| Crystal | Space group | System | experimental value | Functional | Result |
|---|---|---|---|---|---|
| Cu | Fm-3m | - | shear modulus = 45 GPa (fcc), Young's modulus = 120 GPa (fcc), C11 = 168 GPa (fcc, single crystal, 298 K), C12 = 121.4 GPa (single crystal, 300 K), C44 = 75.4 GPa (at room temperature, by averaging published measurements, on single crystals) | GFN1-xTB (tight binding) | Hill-averaged shear modulus G_H 20.13 GPa; VRH-averaged elastic modulus E 55.26 GPa; C11 89.14 GPa; C12 63.76 GPa; C44 27.44 GPa |
| SnSi3 | P3 | on the lattice of GeSi3 | - | mBJ | calculated lowest direct band-gap energy E_dir 1.218 eV |